First-principles data

β-yttrium disilicate was studied in GLLB-SC, where its calculated band gap equals 8.89 eV.
TaWAl [P-6m2] was studied in r2SCAN meta-GGA, where its calculated band gap equals 0.00 eV.
ordered Ga0.5Al0.5N [P3m1] was studied in GW (G0W0 from PBE), where its calculated band gap equals 3.84 eV.
ordered PbZr0.5Ti0.5O3 [P4mm] was studied in revPBE, where its calculated band gap equals 2.46 eV.
Within PBE+D2, wurtzite AlN [P63mc] (+1% uniaxial strain along [0001]) is found to have a calculated band gap of 4.12 eV. Measurements on unstrained AlN (2H, P63mc) find a band gap of 6.2 eV (direct).
Within HSE06 hybrid DFT, a sheet of GeBiInTe4 (+2.4% uniaxial strain along a shortest lattice vector, other dimensions held) is found to have a calculated band gap of 0.32 eV.
Within PBE+D3, ordered In0.2Ga0.8N [I-4m2] is found to have a calculated band gap of 0.87 eV. When In0.2Ga0.8N (alloy, P63mc) is measured, the band gap is 2.4 eV (film, 298 K, n-type, corrected for Fermi energy using interpolated electron mass, resonant Raman scattering).
chalcopyrite MgSiP2 [I-42d] was studied in GW (G0W0 from PBE), where its calculated band gap equals 2.04 eV. In the lab, MgSiP2 (I-42d) shows a band gap of 2.03 eV (chalcopyrite).
Within HSE03, Ba2SrTi3O9 [Cm] (+1% biaxial strain in the (001) plane) is found to have a calculated band gap of 3.43 eV.
Li3ZnSn [R3m] (+3.6% uniaxial strain along [0001], other dimensions held) was studied in GGA-PBE, where its calculated band gap equals 0.00 eV.
Within HSE06+SOC, lead fluoride (PbF2) [Fm-3m] is found to have a calculated band gap of 5.36 eV. In experiments on it, the band gap is 5.0 eV (CaF2 type, approximate).
Within optB86b-vdW, Sr2NbTiO6 [P4/mmm] (-1% uniaxial strain along [001]) is found to have a calculated band gap of 0.00 eV.
GaAlBN3 [P3m1] was studied in HSEsol, where its calculated band gap equals 4.02 eV.
CsCl-type CsBr [Pm-3m] (at 1 GPa) was studied in HSE06@PBE, where its calculated band gap equals 5.74 eV. In experiments on CsBr (Pm-3m) at ambient pressure, the band gap is 7.3 eV.
Li2CoCl4 [Cmmm] was studied in HSE06 hybrid DFT, where its calculated band gap equals 3.89 eV.
Within DFT-LDA, AlPb2VO6 [Amm2] is found to have a calculated band gap of 0.90 eV.
Bi2FeAlO6 [R3] was studied in GGA-PBEsol (remark: doubtful), where its calculated band gap equals 0.82 eV.
MoVN2 [P4/mmm] was studied in AM05, where its calculated band gap equals 0.00 eV.
tungsten diphosphide (WP2) [C2/m] (+1.5% uniaxial strain along [010]) was studied in GGA-PBE, where its calculated band gap equals 0.00 eV. Measurements on unstrained WP2 (Cmc21) find a band gap of 0 eV (a metal, no gap).
Within GGA-PBE, AuAgAl [R3m] (+1.2% shear strain between [0001] and [11-20]) is found to have a calculated band gap of 0.00 eV.
KTaO3 [Pm-3m] was studied in WC, where its calculated band gap equals 2.15 eV. In experiments on it, the band gap is 3.6 eV (perovskite).
ordered CdSe0.5Te0.5 [P3m1] was studied in HSE06 hybrid DFT, where its calculated band gap equals 0.86 eV.
PdSeS [Pca2_1] (+0.8% biaxial strain in the (001) plane) was studied in DFT-LDA, where its calculated band gap equals 0.00 eV. Experiment gives unstrained PdSeS (alloy, Pbca) a band gap of 0.65 eV.
Within GGA-PBE, KSbO2S [P4mm] is found to have a calculated band gap of 0.00 eV.
Within PBE+SOC, wurtzite beryllium telluride [P6_3mc] (+1.5% uniaxial strain along [11-20]) is found to have a calculated band gap of 2.37 eV. In the lab, unstrained BeTe (zincblende, F-43m) shows a band gap of 2.7 eV.
Within GGA-PBEsol, HfZrTi2O8 [P2] is found to have a calculated band gap of 2.74 eV.
Within GW (G0W0 from PBE), ordered Sc0.25In0.5Ga0.25N [P3m1] (at 2.5 GPa) is found to have a calculated band gap of 1.46 eV.
Within HSE06@PBE, AgAsS2 [R-3] is found to have a calculated band gap of 1.94 eV. Measurements on AgAsS2 (phase not stated) find a band gap of 2.11 eV (295 K, indirect, polarization parallel to crystal axis, indirect absorption edge).
Within GGA-PBE, Ba2ScNbO6 [Amm2] is found to have a calculated band gap of 1.68 eV.
Within WC, a 2D sheet of zirconium disulfide (ZrS2) is found to have a calculated band gap of 1.04 eV.
Within B3LYP, cubic PbTiO3 [Pm-3m] (started as Pmmm) is found to have a calculated band gap of 3.07 eV.
Within HSE06 hybrid DFT, HfSi3C4 [P3m1] is found to have a calculated band gap of 1.58 eV.